Calculated properties

With r²SCAN+U, we obtain for Cu1 F6 Fe1 Li1 in No. 102 a degree of spin polarisation of a current flowing in the best direction of 0.0 %, a largest altermagnetic band splitting of 0.00 eV, an average AM spin splitting of 0.000 eV and an energy of the lowest non-altermagnetic order relative to the lowest altermagnetic order of -4.1 meV per magnetic atom.
With r2SCAN meta-GGA, we obtain for K2IrTa2O9 in P-3m1 an atomic volume of 12.9 Å3/atom.
With r²SCAN+U, we obtain for As4 Cs2 Ni2 O11 in No. 1 an atomic volume of 17.8 Å3/atom.
With r²SCAN+rVV10, we obtain for As4 Ba3 Si2 in No. 15 a ρ of 4.69 g/cm^3, an E_compound − E_competing phases of -6 meV per atom and an atomisation energy per atom of 4.17 eV/atom.
Calculations on B2 Ba1 O6 Si1 in No. 148 with r2SCAN meta-GGA yield a calculated energy band gap of 5.49 eV.
With HSE06 hybrid DFT, we obtain for Ca1 Mn2 Sb2 in No. 164 a largest atomic magnetic moment of 4.47 Bohr magnetons and a Js of 0.00 T. In experiments on it, the ordered moment is 3.4 μB (for Mn, neutron diffraction).
Calculations on BaCoGeO4 in Cc with r²SCAN+U yield a net spin moment of 0.00 μB/atom.
Calculations on SiH5F3 in P1 with r²SCAN+D3 yield a net spin moment of 0.00 μB/atom.
Calculations on Ba4 Pd5 Zn3 in No. 38 with r2SCAN meta-GGA yield a heat of formation of -0.47 eV/atom.
Calculations on BiSeBr (bismuth selenobromide) in No. 62 with DD-RSH-CAM with spin-orbit coupling yield a calculated energy band gap of 1.73 eV. In the lab, it shows an optical gap of 1.54 eV (light polarised E perpendicular to c).
With r²SCAN+U, we obtain for WF3 in R32 a net spin moment of 0.00 μB/atom.
Calculations on Nb2C in Pnma with r2SCAN meta-GGA yield a heat of formation of -0.59 eV/atom. As measured, Nb2C (Mo2C type, hexagonal, P63/mmc) has a formation enthalpy of -190 kJ/mol, or -0.6564 eV/atom (298 K).
With r²SCAN+rVV10, we obtain for Cl3 Cr1 Li1 in No. 9 a ρ of 2.79 g/cm^3, an E_compound − E_competing phases of 27 meV per atom and an atomisation energy per atom of 3.55 eV/atom.
Calculations on Br3 I3 La1 Na3 in No. 146 with diffusion Monte Carlo on cohesion (with LDA's fixed nodes, against r²SCAN+rVV10) yield a DMC correction to the cohesive energy of -0.04 eV/atom.
With r2SCAN meta-GGA, we obtain for Au4 F1 K5 O8 in No. 47 a heat of formation of -1.12 eV/atom.
With HSE06 hybrid DFT, we obtain for β-lithium nitride in No. 194 an atomic volume of 8.3 Å3/atom. In the lab, Li3N (P6/mmm) shows a volume of 11.36 Å³/atom (diffraction).
With DFT (PBE), we obtain for Co5Pt in P-62m an atomic volume of 11.8 Å3/atom.
Calculations on Ga2O3 (gallium oxide) in No. 11 with r²SCAN+U yield an atomic volume of 11.1 Å3/atom. Measurements on Ga2O3 (C2/m) find a volume of 10.44 Å³/atom (273 K, diffraction).
Calculations on OsI3 (osmium triiodide) in No. 59 with r²SCAN+rVV10 yield an atomic volume of 33.3 Å3/atom.
Calculations on CsRb2AuF4 in P-3m1 with r2SCAN meta-GGA yield an atomic volume of 24.9 Å3/atom.
With r2SCAN meta-GGA, we obtain for Sb2Se3 (antimony selenide) in No. 220 an atomic volume of 35.5 Å3/atom. In the lab, Sb2Se3 (Pnma) shows a volume of 27.09 Å³/atom (diffraction).
With r2SCAN meta-GGA, we obtain for Cr1 La1 N2 in No. 43 a ρ of 6.41 g/cm^3, an E_compound − E_competing phases of 246 meV per atom, an atomisation energy per atom of 5.20 eV/atom and an electronic density of states at the Fermi level N(EF) of 0.23 per eV per atom.
Calculations on Cr1 Cs2 S2 in No. 72 with r²SCAN+rVV10 yield an atomic volume of 31.8 Å3/atom.
With r²SCAN+rVV10, we obtain for F1 H2 Lu3 O3 in No. 156 a calculated energy band gap of 4.37 eV.
With r2SCAN meta-GGA, we obtain for Al1 Ni2 Zn1 in No. 123 a heat of formation of -0.47 eV/atom.
Calculations on Li1 Se3 W3 in No. 53 with HSE06 hybrid DFT yield a calculated energy band gap of 0.00 eV.
Calculations on Al3 Pd2 Yb1 in No. 191 with DFT (PBE) yield a ρ of 7.17 g/cm^3, an E_compound − E_competing phases of -8 meV per atom, an atomisation energy per atom of 4.02 eV/atom and an electronic density of states at the Fermi level N(EF) of 0.85 per eV per atom.
Calculations on LiV2F6 in P42/mnm with r²SCAN+U+rVV10 yield a largest atomic magnetic moment of 1.91 Bohr magnetons, a Js of 0.58 T, a magnitude of the spin polarisation of the Fermi-level density of states of 100 % and an energetic preference for ferromagnetism over the lowest-lying alternative ordering of 14 meV per magnetic atom.
With r²SCAN+U, we obtain for Cr1 O6 Sr2 Zr1 in No. 225 an atomic volume of 12.6 Å3/atom.
Calculations on Nb1 Se3 Tl1 in No. 186 with r²SCAN+rVV10 yield a net spin moment of 0.00 μB/atom.
With r2SCAN meta-GGA, we obtain for Nb1 Si1 V1 in No. 189 an atomic volume of 14.9 Å3/atom.
Calculations on Bi2 F4 O2 Sn1 in No. 63 with DFT (PBE) yield a heat of formation of -1.93 eV/atom.